{"compound": "niobium diselenide", "space_group": "P6_3/mmc, No. 194", "system": "sheet, 1 ML", "method": "PBE+D3(BJ)", "cleavage energy E_cl [J/m^2]": 0.56}
{"compound": "MnFePdNi", "space_group": "Pmm2, No. 25", "system": "(110) face, 4.3 Å thick", "method": "LDA", "remark": "doubtful: it includes the strain energy of another functional's geometry", "surface energy γ [J/m^2]": 2.34}
{"compound": "CaZn2Sb2", "space_group": "P-3m1, No. 164", "system": "(11-20) face, 4.4 Å thick", "method": "LDA", "E_vac − E_CBM [eV]": 3.28}
{"compound": "Cu2HgBr4", "space_group": "I-42m, No. 121", "system": "bismuth at the mercury position, sublattice concentration 1/5", "method": "r²SCAN+D4", "theoretical largest spacing between adjacent energy levels near the Fermi level [eV]": 0.460, "theoretical HOMO-LUMO gap [eV]": 0.000}
{"compound": "BiSbSeTe2", "system": "sheet", "method": "PW91", "ionisation energy [eV]": 5.27}
{"compound": "orthorhombic tungsten diphosphide", "system": "(010) face, 16.7 Å thick", "method": "PBEsol", "mean nearest-neighbor separation [angstrom]": 2.272, "slab thickness d between the centres of the outermost atoms [angstrom]": 15.73, "minimum distance between any two atoms [angstrom]": 2.146}
{"compound": "AsPV2O8", "space_group": "Amm2, No. 38", "method": "HSEsol", "remark": "doubtful: it includes the strain energy of another functional's geometry", "E_mix (ref. PVO4 and AsVO4, both Cmcm) [meV/atom]": 7.988}
{"compound": "In2GaAs3", "space_group": "P3m1, No. 156", "system": "(11-20) face, 4.3 Å thick", "method": "r²SCAN+D3(BJ)", "remark": "doubtful: it includes the strain energy of another functional's geometry", "surface energy γ [J/m^2]": 0.57}
{"compound": "Sc3CuS3Te2", "space_group": "P-62m", "method": "LDA", "theoretical energy gap [eV]": 0.80}
{"compound": "K2RbAu3Sb2", "space_group": "R3m, No. 160", "method": "PBEsol", "reciprocal of the direction-averaged inverse hole effective mass [m_e]": 0.430, "G_H [GPa]": 8.75, "Young's modulus E in the Hill approximation [GPa]": 23.10, "maximum phonon frequency at Γ (simulation cell) [1/cm]": 190.5, "E_mix (ref. Rb3Au3Sb2 and K3Au3Sb2, both R-3m) [meV/atom]": 10.53, "ν_VRH": 0.320}
{"compound": "TaSiC2", "space_group": "P6_3mc, No. 186", "method": "SevenNet-l3i5 (machine-learned potential)", "remark": "without LO-TO splitting", "top zone-centre optical mode [1/cm]": 742}
{"compound": "CdInAlO4", "space_group": "Imma", "system": "N substituting for O (next to 1 Al, 1 Cd and 2 In), 1 in 16", "method": "r2SCAN", "remark": "doubtful", "max. atomic spin moment m_s [μ_B]": 0.479}
{"compound": "Cs2Y2Hg2SeS5", "space_group": "Amm2, No. 38", "method": "PBEsol", "E_form [eV per atom]": -1.33}
{"compound": "LiAg2Cd", "space_group": "P4/mmm, No. 123", "method": "PBEsol", "remark": "without LO-TO splitting", "top zone-centre optical mode [1/cm]": 363}
{"compound": "Janus SnSSe", "space_group": "P3m1, No. 156", "lab value": "SnSSe (alloy, P-3m1): band gap = 1.59 eV (nanostructure, diffuse reflectance)", "method": "PBE+D3(BJ)", "theoretical energy gap [eV]": 0.75}
{"compound": "tantalum hemicarbide", "space_group": "Fd-3m, No. 227", "system": "(001) face, 4.4 Å thick", "method": "optB88-vdW", "E_vac − E_F [eV]": 4.27}
{"compound": "Ta2O5", "space_group": "Cmmm", "system": "(110) surface, 3.7 Å film", "method": "PBEsol", "mean nearest-neighbor separation [angstrom]": 1.888, "slab thickness d between the centres of the outermost atoms [angstrom]": 2.334, "minimum distance between any two atoms [angstrom]": 1.822}
{"compound": "r-boron nitride", "system": "sheet, 4-layer-thick film", "lab value": "BN (cubic, F-43m): electron affinity = -0.3 eV", "method": "MS2", "remark": "doubtful", "E_vac − E_CBM [eV]": 1.41}
{"compound": "NbMo3N4", "space_group": "P-6m2, No. 187", "system": "tungsten at the niobium position, sublattice concentration 1/4", "method": "RPBE", "DOS near E_F (about ±0.4 eV) [states/eV per atom]": 0.362}
{"compound": "KMo2AgC2", "space_group": "P-6m2", "system": "(11-20) surface, 4.7 Å film", "method": "PBEsol", "E_vac − E_F [eV]": 3.22}
{"compound": "Lu2Si3N4O3", "space_group": "P-42_1m, No. 113", "system": "(100) face, 7.6 Å thick", "method": "r2SCAN", "surface energy γ [J/m^2]": 2.73}
{"compound": "InGaAlAs3", "space_group": "Imm2, No. 44", "method": "PET-OMat-S (machine-learned potential)", "cell volume per atom [Å³ per atom]": 25.5}
{"compound": "CdZn2Se3", "space_group": "P3m1", "system": "Al substituting for Zn (site 2 of 2), 12.5% Al", "method": "PBE", "lattice constant a [angstrom]": 4.182, "c-axis lattice parameter [angstrom]": 10.28, "doped-site bond distance d_avg, averaged over the 4 nearest neighbours [angstrom]": 2.489, "change in average atomic volume [%]": 1.956}
{"compound": "InAl2GaAs3Sb", "space_group": "Cm", "system": "(010) surface, 10.4 Å film", "method": "PBE0@PBE", "ionisation energy [eV]": 5.72}
{"compound": "PtNiAl3", "space_group": "Cm, No. 8", "system": "neutral nitrogen in an interstitial position, biaxially strained by -0.5% in the (11-20) plane, supercell of 30 atoms, pure-element chemical potentials", "method": "PET-MAD-S 1.6 (machine-learned potential)", "defect formation energy [eV]": 0.11}
{"compound": "TiVSnS6", "space_group": "Cm, No. 8", "system": "sheet, 2-layer-thick film", "method": "PBE+D3(BJ)", "remark": "doubtful", "E_vac − E_F [eV]": 5.95}
{"compound": "Mg2Zn3S5", "space_group": "R3m, No. 160", "system": "indium at the magnesium position (site 2 of 2), sublattice concentration 1/8", "method": "PBEsol", "substitution energy [eV]": 2.91}
{"compound": "cubic perovskite BaNbO3", "space_group": "Pm-3m", "method": "optB88-vdW", "DOS near E_F (about ±0.4 eV) [states/eV per atom]": 0.249}
{"compound": "CoCu", "space_group": "P-6m2, No. 187", "method": "SevenNet-l3i5 (machine-learned potential)", "bulk modulus B_0 [GPa]": 199}
{"compound": "Hg2ZnTe3", "space_group": "Imm2, No. 44", "method": "PBE", "cell volume per atom [Å³ per atom]": 34.2}
{"compound": "ZnSiS3", "space_group": "Cc, No. 9", "method": "MACE-MPA-0 (machine-learned potential)", "remark": "without LO-TO splitting", "top zone-centre optical mode [1/cm]": 546}
{"compound": "SnGe3SSe3", "space_group": "Pm, No. 6", "system": "bismuth at the selenium position (next to 2 Ge and 1 Sn), sublattice concentration 1/12", "method": "rVV10", "lattice constant a [angstrom]": 4.535, "unit-cell edge length b [angstrom]": 3.977, "c-axis lattice parameter [angstrom]": 11.39, "doped-site bond distance d_avg, averaged over the 3 nearest neighbours [angstrom]": 2.952, "change in average atomic volume [%]": 1.463}